{"formula": "Al4Te2SeS", "sg": "Cm", "xc": "LDA", "harmonic average of the effective mass of holes over crystal directions [mₑ]": 0.364}
{"formula": "ScB7P8", "sg": "P-6m2", "xc": "GFN1-xTB (tight binding)", "remark": "doubtful: the gap is so narrow that the bands may be inverted", "electron effective mass [mₑ]": 0.43}
{"formula": "TaWMo2", "sg": "P2/m", "case": "+2% equibiaxial strain in (001)", "xc": "r²SCAN", "V/N [Å3/atom]": 16.6}
{"formula": "ordered Ge0.5Si0.5C", "sg": "P-4m2", "xc": "HSE06@PBE", "computed E_gap [eV]": 2.37}
{"formula": "VPtS2Se2", "sg": "P-3m1", "case": "+0.8% equibiaxial strain in (0001)", "xc": "vdW-DF-cx", "total magnetic moment per atom [μB/atom]": 0.20}
{"formula": "AlAsO4", "sg": "I-4", "case": "on the lattice of AlPO4", "xc": "MACE-MPA-0 (machine-learned potential)", "bulk elastic modulus [GPa]": 24, "experiment": "unstrained AlAsO4 (low-quartz type, P3121): bulk modulus = 36 GPa (single crystal, single-crystal X-ray diffraction in diamond-anvil cell)"}
{"formula": "1T-tantalum disulfide", "xc": "r2SCAN+rVV10", "DOS within ~0.2 eV of E_F [states/eV per atom]": 0.494, "mean Fermi velocity ⟨v_F⟩ [10⁵ m/s]": 5.396}
{"formula": "MgCu3O4", "sg": "P3m1", "xc": "PET-OMat-S (machine-learned potential)", "V/N [Å3/atom]": 11.8}
{"formula": "CsCl-type cesium auride", "xc": "GGA-PBE", "unit-cell parameter a [Å]": 4.381, "density ρ [g/cm3]": 6.513, "mean nearest-neighbour (NN) spacing [Å]": 3.794, "experiment": "a = 4.258 Å (single crystal, single-crystal structure refinement), density = 7.065 g/cm³ (CsCl type)"}
{"formula": "CrPCl", "sg": "P-6m2", "xc": "LDA", "V/N [Å3/atom]": 18.8}
{"formula": "Rb3NbO8", "sg": "I-42m", "xc": "GGA-PBE", "density ρ [g/cm3]": 3.719, "mean nearest-neighbour (NN) spacing [Å]": 1.895, "unit-cell parameter a [Å]": 7.182, "cell length c [Å]": 8.264, "average first-shell bond length around the Rb site [Å]": 2.925, "experiment": "a = 7.061, c = 8.063 Å (single crystal, single-crystal X-ray diffraction)"}
{"formula": "SrFe2P4O14", "sg": "P-1", "xc": "GGA-PBEsol", "remark": "not the ground state", "V/N [Å3/atom]": 12.3, "experiment": "volume = 12.15 Å³/atom (298 K, diffraction)"}
{"formula": "MgZnSe2", "sg": "Cm", "case": "+1.2% uniaxial strain along [001]", "xc": "GLLB-SC", "computed E_gap [eV]": 3.27}
{"formula": "iron", "sg": "Fm-3m", "xc": "GGA-PBEsol", "remark": "doubtful", "DOS within ~0.2 eV of E_F [states/eV per atom]": 1.630, "mean Fermi velocity ⟨v_F⟩ [10⁵ m/s]": 3.738, "G_Hill [GPa]": 189.2, "polycrystalline Young's modulus (Hill) [GPa]": 474.1, "elastic modulus C11 [GPa]": 471.0, "elastic modulus C12 [GPa]": 243.4, "experiment": "Fe (Im-3m): Young's modulus = 211.4 GPa (293 K, soft iron); Fe (bcc, Im-3m): shear modulus = 81.6 GPa"}
{"formula": "Mg2CdZnO4", "sg": "P4/mmm", "case": "+1% equibiaxial strain in (110)", "xc": "GGA-PBE", "strain energy [meV atom⁻¹]": 2.062, "avg. in-plane stress (+ = tension) [GPa]": 3.038}
{"formula": "SnSeTe", "case": "ultrathin sheet", "xc": "r²SCAN", "computed E_gap [eV]": 0.00}
{"formula": "24R-silicon carbide", "sg": "R3m", "case": "uniaxial strain ε = -0.75% along [0001]", "xc": "LDA", "V/N [Å3/atom]": 10.2, "experiment": "unstrained SiC (24-layer polytype, R3m): volume = 10.37 Å³/atom (diffraction)"}
{"formula": "W2Mo2Se3Te5", "sg": "Pm", "xc": "PBE+D3(BJ)", "DOS within ~0.4 eV of E_F [states/eV per atom]": 0.305}
{"formula": "In4P2NSb", "sg": "R3m", "xc": "WC", "DOS within ~0.2 eV of E_F [states/eV per atom]": 0.127}
{"formula": "ZrMoSi2", "sg": "R-3m", "xc": "PET-MAD-S 1.6 (machine-learned potential)", "bulk elastic modulus [GPa]": 136}
{"formula": "Bi2In4SeTe8", "sg": "Cm", "xc": "r2SCAN+rVV10", "remark": "doubtful: the gap is so narrow that the bands may be inverted", "harmonic average of the effective mass of holes over crystal directions [mₑ]": 0.696}
{"formula": "BiIn3O6", "sg": "R3", "xc": "GGA-PBE", "formation energy [eV/atom]": -1.45}
{"formula": "magnesium orthosilicate", "sg": "P-3m1", "case": "uniaxial strain ε = +1% along [0001]", "xc": "HSE06@PBE", "computed lowest direct band-gap energy E_dir [eV]": 6.533, "experiment": "unstrained Mg2SiO4 (forsterite, Pnma): band gap = 8.7 eV (300 K, normal-incidence specular reflectance)"}
{"formula": "B2 ZnPd", "xc": "GGA-PBEsol", "formation energy [eV/atom]": -0.57}